According to PET-OMat-S (machine-learned potential), B2 MgAu (space group Pm-3m) (remark: without LO-TO splitting) has a maximum zone-center phonon frequency (no LO-TO splitting) of 188 1/cm. According to DFT (LDA), Al8Se7S (space group P3m1) has a harmonic average of the effective mass of holes over crystal directions of 0.399 mₑ. According to GFN1-xTB (tight binding), ordered Ga0.5Al0.5Sb0.25As0.75 (space group Cm) (under biaxial strain of +2.25% in the (010) plane) has a ΔE vs. the undeformed cell of 8.408 meV atom⁻¹ and a mean in-plane stress (negative in compression) of 2.473 GPa. At the DFT (PBE) level, titanium orthosilicate (space group C2) shows a minimum distance from Ti to its nearest neighbors of 1.813 angstrom and a longest Ti–X distance (X = first-shell neighbor) of 1.818 angstrom. According to DFT (LDA), ordered Sr0.5Ca0.5HfO3 (space group I-42m) (under biaxial strain of -3.6% in the (001) plane, other dimensions fixed) has a calculated band gap of 4.1 eV. According to CHGNet 0.3.0 (machine-learned potential), InGaO3 (space group R3c) has a cell volume per atom of 11 Å^3/atom. When InGaO3 (P63/mmc) is measured, the volume is 11.42 Å³/atom (diffraction). According to DFT (PBE), KIn2CSb (space group P4mm) has a softest optical mode frequency at q = 0 (negative if unstable) of 52.70 1/cm. According to DFT (PBEsol), ordered In0.5Al0.5Sb (space group R3m) has a cell volume per atom of 32 Å^3/atom. According to DFT (PBEsol), MgCuO2 (space group P-6m2) has a density of 4.609 g/cc, a mean nearest-neighbour distance of 2.015 angstrom, a unit cell dimension a of 3.490 angstrom, a c of 4.095 angstrom and a Cu-site bond length averaged over the 5 nearest neighbours of 2.028 angstrom. According to PET-OMAD-S (machine-learned potential), RuZr3N4 (space group P-6m2) (remark: without LO-TO splitting) has a maximum zone-center phonon frequency (no LO-TO splitting) of 623 1/cm. According to DFT (PBE), ordered YSc1.5In0.5N3 (space group Cm) (under biaxial strain of -1.2% in the (001) plane) has a cell volume per atom of 13 Å^3/atom. According to DFT (r2SCAN), HfPdAl (space group F-43m) has a cell volume per atom of 20 Å^3/atom.